Formula; Space group; Case; experimental value; Functional; Remark; Result
B2 VRu; -; at a pressure of 12 GPa; -; BLYP; -; "near-Fermi-level density of states (DOS, window half-width ≈ 0.2 eV) 1.786 states/eV per atom; mean Fermi speed 2.938 10⁵ m/s"
Cd3Dy; No. 139; uniaxially strained by +2.4% along [110], zero transverse strain; -; GGA-PBEsol; doubtful: the cells may differ in a second way, such as a distortion that only some of them made, so their differences needn't come from the stated change; largest on-site spin moment 4.530 Bohr magnetons
Cs3SeO4F; No. 140; -; -; SCAN; doubtful: it includes the strain energy of another functional's geometry; E_f -1.9 eV/atom
Pd4Ag5; No. 12; -; -; LDA; -; E_f 0.0 eV/atom
HfCr3Al2C2; No. 156; -; -; SevenNet-l3i5 (machine-learned potential); without LO-TO splitting; highest Γ-point phonon frequency 658 cm^-1
Zr3SnSe6Te2; P1; -; -; LDA; -; near-Fermi-level density of states (DOS, window half-width ≈ 0.4 eV) 0.294 states/eV per atom
ordered Hg0.5Cd0.5Se0.5Te0.5; No. 156; uniaxial strain ε = -1.2% along [1-100]; -; Stillinger-Weber (force field); -; "strain-induced change in total energy 0.755 meV per atom; uniaxial normal stress (compression negative) -0.648 GPa"
Rb2TlAuH6; Fm-3m; -; -; TASK; -; near-Fermi-level density of states (DOS, window half-width ≈ 0.2 eV) 0.161 states/eV per atom
Mn2Fe4PtNi5; No. 25; -; -; r²SCAN; doubtful: it relaxed to a cell whose proportions differ from the given one's by over 8%; "near-Fermi-level density of states (DOS, window half-width ≈ 0.4 eV) 0.583 states/eV per atom; DOS spin polarization near EF -48.95 %; largest on-site spin moment 3.858 Bohr magnetons"
ordered Mg0.5Hg0.5GeP2; No. 82; uniaxial strain ε = -2.4% along [001]; -; PBEsol+D3; doubtful; electron effective mass 0.15 m0
ordered Mg0.5Zn0.5SnO2; No. 25; -; -; rev-vdW-DF2; -; mean atomic volume 18 Å3/atom
PtS; No. 131; +0.75% (001) biaxial strain; unstrained PtS (P42/mmc): volume = 18.36 Å³/atom (diffraction); GFN1-xTB (tight binding); doubtful: it relaxed to a cell whose proportions differ from the given one's by over 8%; mean atomic volume 19 Å3/atom
AlSbSiS; No. 156; -; -; rev-vdW-DF2; doubtful; directionally averaged hole effective mass (harmonic mean) 0.213 m0
SnZnHf2O6; No. 146; -; -; MS2; -; directionally averaged hole effective mass (harmonic mean) 1.113 m0
Sr2AuBiO6; No. 12; -; -; r²SCAN; doubtful; electron effective mass 0.69 m0
AuS2TaO7; No. 63; -; -; GW (G₀W₀@PBE); -; calculated energy band gap 3.1 eV
Ag2CuSn; P4/mmm; -; -; GGA-PBEsol; without LO-TO splitting; highest Γ-point phonon frequency 168 cm^-1
C10H6Cl2N2O4; No. 2; -; a = 4.782, b = 5.826, c = 10.702 Å (single crystal, 150 K, single-crystal X-ray diffraction, on the paper's own axes); HSE06+D3; -; "a-axis length 4.895 Å; length of lattice vector b 5.850 Å; lattice parameter c 10.49 Å; calculated density 1.662 g/cm³; mean distance to the closest neighbouring atom 1.209 Å"
Ca2N2S; No. 15; -; -; SevenNet-0 (machine-learned potential); doubtful; bulk modulus K 71 GPa
Cr5AlSi4; No. 123; -; -; r²SCAN; -; total magnetic moment per atom 1.0 μ_B/atom
Pt6FeIr; P-3m1; -; -; GGA-PBEsol; -; E_f 0.0 eV/atom
Li2CaAsP; No. 107; -; -; PET-MAD-S 1.6 (machine-learned potential); -; bulk modulus K 49 GPa
NpRu2Ge2; No. 139; -; -; r²SCAN; -; mean atomic volume 18 Å3/atom
CsOsF6; R-3m; -0.5% uniaxial strain along [1-100]; -; r²SCAN; doubtful; directionally averaged hole effective mass (harmonic mean) 8.180 m0
Fe3NiSi4; No. 146; at a pressure of 7.5 GPa; -; LDA; -; mean atomic volume 10 Å3/atom
MoCo3; No. 139; lattice fixed to that of CrCo3; -; GGA-PBEsol; -; total magnetic moment per atom 0.3 μ_B/atom
La2SiO2; No. 139; -; -; GGA-PBEsol; -; mean atomic volume 21 Å3/atom
KMgSbBr2Cl4; No. 5; -; -; PET-OMat-S (machine-learned potential); -; E_f -1.5 eV/atom
A15 V3Si; No. 223; -; volume = 13.30 Å³/atom (diffraction); CHGNet 0.3.0 (machine-learned potential); -; mean atomic volume 13 Å3/atom
HgS; No. 194; -; HgS (F-43m): volume = 25.05 Å³/atom (diffraction); GGA-PBEsol; -; mean atomic volume 25 Å3/atom
NiIrGe2; P21/m; -; -; PET-OMat-S (machine-learned potential); -; "VRH shear modulus G 52.97 GPa; isotropic Young's modulus in the Voigt–Reuss–Hill (VRH) scheme 142.3 GPa; ν (Hill average) 0.343; isotropic aggregate VP 4.434 km s⁻¹; shear sound speed (polycrystalline) 2.165 km s⁻¹; Debye temperature (elastic) 296.6 K"
SiSn; Pnnm; -; -; HSE06; -; calculated Eg^dir 1.216 eV